First-principles data

hybrid DFT (HSE06) gives SrNiF4 (P21/c) a calculated bandgap of 6.37 eV.
hybrid DFT (HSE06) predicts that NaNi2Mo2O10H3 (C2/m) has a calculated bandgap of 4.44 eV.
r2SCAN+rVV10 gives Ni17Ge4Se4 (P4mm) a calculated bandgap of 0.00 eV.
r2SCAN+U predicts that Fe7(HPO4)4(PO4)2 (P-1) has a calculated bandgap of 2.87 eV.
DFT (r2SCAN) predicts that BaMg3Zn (P63/mmc) has a calculated bandgap of 0.00 eV.
DFT (r2SCAN) predicts that Sr2CmOsO6 (P21/c) has a calculated bandgap of 0.76 eV.
DFT (r2SCAN) gives Co3Sb5As (P2/m) a calculated bandgap of 0.00 eV.
hybrid DFT (HSE06) gives Rb2Tl3OsO6 (C2/m) a calculated bandgap of 0.28 eV.
DFT (r2SCAN) gives MgSn(AsO4)2 (C2/m) a calculated bandgap of 2.54 eV.
Measurements on LaAlO3 (perovskite) find a band gap of 5.6 eV (d-state bandgap). DFT (r2SCAN) predicts that lanthanum aluminum oxide (LaAlO3) (Cmcm) has a calculated bandgap of 5.01 eV.
hybrid DFT (HSE06) gives Au8ZnGa2 (P-1) a calculated bandgap of 0.00 eV.
hybrid DFT (HSE06) predicts that LiCuPuS3 (P21/m) has a calculated bandgap of 0.13 eV.
r2SCAN+U gives NaLa2WO6 (P21/c) a calculated bandgap of 1.74 eV.
hybrid DFT (HSE06) gives Ag5Al2F12 (C2/m) a calculated bandgap of 2.02 eV.
DFT (r2SCAN) gives CaPrO(BO3) (Pnma) (remark: 4f levels left out) a calculated bandgap of 4.41 eV.
hybrid DFT (HSE06) predicts that Li5CuSe3 (C2/c) has a calculated bandgap of 2.95 eV.
DFT (r2SCAN) predicts that Pd3In (Pm-3m) has a calculated bandgap of 0.00 eV.
hybrid DFT (HSE06) predicts that Na2PuGeTe4 (P2/m) (remark: HSE06 closes the semilocal gap, though in our runs on magnetic salts it nearly always widened so narrow a gap, so its electrons may have settled in another state) has a calculated bandgap of 0.00 eV.
hybrid DFT (HSE06) predicts that BaLa2RuO7 (P21/c) has a calculated bandgap of 1.30 eV.
hybrid DFT (HSE06) predicts that LiMn2(PO4)2 (P21) has a calculated bandgap of 0.88 eV.
In experiments on TlAsS2 (P21/c), the band gap is 2.25 eV (lorandite, single crystal, polarized optical spectroscopy). hybrid DFT (HSE06) predicts that TlAsS2 (P21/c) has a calculated bandgap of 2.18 eV.
hybrid DFT (HSE06) gives MnGa2Te3S (P1) a calculated bandgap of 2.07 eV.
hybrid DFT (HSE06) predicts that Rb5KF6 (C2/m) has a calculated bandgap of 7.72 eV.
hybrid DFT (HSE06) gives Tl3W2Cl9 (P63/mmc) a calculated bandgap of 2.79 eV.